DFT results

When the point defect V_In^{×} in chalcopyrite silver indium selenide in I-42d (32-atom supercell, referenced to the pure elements) is calculated with PBEsol, the E_f is 3.29 eV.
We ran PBE on the (111) surface of NiSi2 in Fm-3m (15.6 Å film) (remark: doubtful: it includes the strain energy of another functional's geometry) and found that its surface energy per unit area is 1.09 J m-2.
We ran r2SCAN on the La1 Ni1 Si2 (001) surface in Cmcm (4.1 Å thick film) and found that its surface energy per unit area is 1.40 J m-2.
When a sheet of Bi2Te3 (bismuth telluride) in R-3m (3-layer-thick film) is calculated with r²SCAN+D3(BJ), the ionization potential is 5.02 eV. Measurements on Bi2Te3 (R-3m) find an ionisation energy of 5.3 eV (photoemission threshold).
We ran PBE on a neutral In vacancy (site 2 of 5) in In5AlN6 in P3m1 (36-atom cell) (remark: doubtful) and found that its maximum site-projected spin moment is 0.503 μB.
When the (110) surface of L10 FePt in P4/mmm (9.5 Å film) is calculated with PBEsol (remark: doubtful), the electron spin polarization in an energy window around EF is -51.05 %.
When the (110) surface of GeSiO4 in I41md (6.5 Å film) is calculated with HSE06@PBE, the ionization potential is 9.87 eV.
When a neutral O vacancy (site 2 of 2) in KNbO3 in Amm2 (under -1% of biaxial strain in the (100) plane, 30-atom cell) is calculated with PBEsol, the average nearest-neighbor outward relaxation at the defect site is 0.093 Å and the maximum displacement of a host atom from its unrelaxed position is 0.137 Å.
We ran PBE on a (001)-oriented surface of Sr2CuO3 (distrontium cuprate) in Immm (18.8 Å thick film) and found that its calculated bandgap is 0.00 eV. When bulk Sr2CuO3 (single-chain cuprate, Immm) is measured, the band gap is 1.5 eV.
We ran HSE06 on the Cd1 Hg1 S2 (11-20) surface in R3m (8.4 Å thick film) and found that its ionization potential is 6.41 eV.
When the Au1 P1 S4 (100) surface in I-4 (13.1 Å thick film) is calculated with PBE, the mean NN distance is 2.121 Å, the film thickness t from the outermost nuclear positions is 11.96 Å and the smallest interatomic separation is 2.061 Å.
We ran PBE on Cu1 O2 Sn1 in P4mm and found that its N(E) within ~0.2 eV of EF is 0.469 states/eV per atom and its mean Fermi velocity ⟨vF⟩ is 3.180 10⁵ m/s.
We ran PBEsol on the point defect Te_i^{×} in La1 Sb2 Te2 Y1 in P4mm (24-atom simulation cell) (remark: doubtful) and found that its N(E) within ~0.4 eV of EF is 0.277 states/eV per atom.
We ran LDA+U on a (001)-oriented surface of HfTiO4 (hafnium titanate) in P21 (15.2 Å thick film) and found that its calculated bandgap is 2.91 eV. Measurements on HfTiO4 (orthorhombic, Pbcn) find an optical gap of 3.42 eV (film, annealed, indirect allowed transition, XPS Hf:Ti 0.38:0.62, optical absorption).
When the Cr1 Hf1 N3 Ti1 (010) surface in Imm2 (8.6 Å thick film) is calculated with r2SCAN, the surface energy per unit area is 1.29 J m-2.
When a sheet of α-tin selenide in Pnma (1-layer slab) is calculated with RPBE+SOC, the ionization potential is 4.18 eV. Experiment gives SnSe (orthorhombic (GeS-type, Pnma)) an ionisation energy of 4.92 eV ((100) face, XPS secondary cut-off).
When Bi substituting for As (site 1 of 3) in Ga4PAs3 in R3m (1 in 12) is calculated with HSE06@PBE, the calculated widest band gap in the vicinity of the Fermi level is 1.013 eV and the calculated E_LUMO − E_HOMO is 1.013 eV. Experimentally, Ga4PAs3 (alloy, F-43m) has a band gap of 1.72 eV (film, photoluminescence).
We ran r2SCAN on a neutral S-on-Se antisite (next to 3 Mo) in MoVS2Se2 in P3m1 (24-atom cell) and found that its N(E) within ~0.4 eV of EF is 0.149 states/eV per atom, its electron spin polarization in an energy window around EF is -35.18 %, its total magnetization of the cell is 3.527 μB and its maximum site-projected spin moment is 0.962 μB.
We ran r2SCAN on InGa2Al3N6 in Cm and found that its calculated widest band gap in the vicinity of the Fermi level is 2.384 eV and its calculated E_LUMO − E_HOMO is 2.384 eV.
When the point defect O_i^{×} in BaTiO3 (barium titanate) in Pm (30-atom simulation cell) is calculated with HSE06, the calculated widest band gap in the vicinity of the Fermi level is 3.452 eV and the calculated E_LUMO − E_HOMO is 3.452 eV. Experimentally, undoped BaTiO3 (perovskite, P4mm) has a band gap of 3.22 eV.
When the dhcp cobalt (10-10) surface in P63/mmc (8.6 Å thick film) is calculated with LDA, the net magnetic moment μ is 1.65 μB per atom.
When the Ge1 Mo1 Si1 (010) surface in P21/m (6.8 Å thick film) is calculated with LDA, the E_vac − EF is 4.82 eV.
We ran ADP (force field) on Nb2 Zr1 in Fmmm (remark: doubtful: it relaxed to a cell whose proportions differ from the given one's by over 8%) and found that its K0 is 139 GPa.
We ran PBE on the point defect O_N in BN (boron nitride) in Cmc21 (+1.6% (11-20) epitaxial strain, dopant fraction 1/16) and found that its total magnetization of the cell is 1 μB and its maximum site-projected spin moment is 0.926 μB.
We ran MACE-MPA-0+D3(BJ) (machine-learned potential) on a neutral S vacancy (site 1 of 5) in Cd4MnS5 in Cm (30-atom cell, from the pure elements) and found that its E_f is 2.73 eV.
When Al1 Bi1 La1 O6 Sc1 in R3 is calculated with PBE, the formation energy from the elements is -2.67 eV/atom.
We ran rev-vdW-DF2 on a sheet of Ge1 S2 Sn1 in Pmc21 (2-layer-thick film) (remark: doubtful) and found that its electron affinity (EA) is 3.35 eV.
We ran vdW-DF-cx on the point defect H_i^{×} in 1T-hafnium diselenide (+0.8% biaxial (0001) strain, 27-atom supercell, Hf-rich conditions) (remark: doubtful: it includes the strain energy of another functional's geometry) and found that its E_f is 0.97 eV.
We ran LDA on S1 Se1 Te4 Y4 in Imm2 (remark: doubtful: it relaxed to a cell whose proportions differ from the given one's by over 8%) and found that its calculated widest band gap in the vicinity of the Fermi level is 0.457 eV and its calculated E_LUMO − E_HOMO is 0.457 eV.
When Ba2 Mg1 in I4/mcm is calculated with PBEsol, the elastic modulus C33 is 25.82 GPa and the elastic modulus C44 is 11.23 GPa.
We ran PBE on a neutral C vacancy in MgCu2ZrC2 in P4/mmm (24-atom cell) and found that its N(E) within ~0.4 eV of EF is 0.509 states/eV per atom.
When the C2 Nb1 Ta1 (110) surface in P4/mmm (4.4 Å thick film) is calculated with PBEsol, the N(E) within ~0.2 eV of EF is 0.357 states/eV per atom.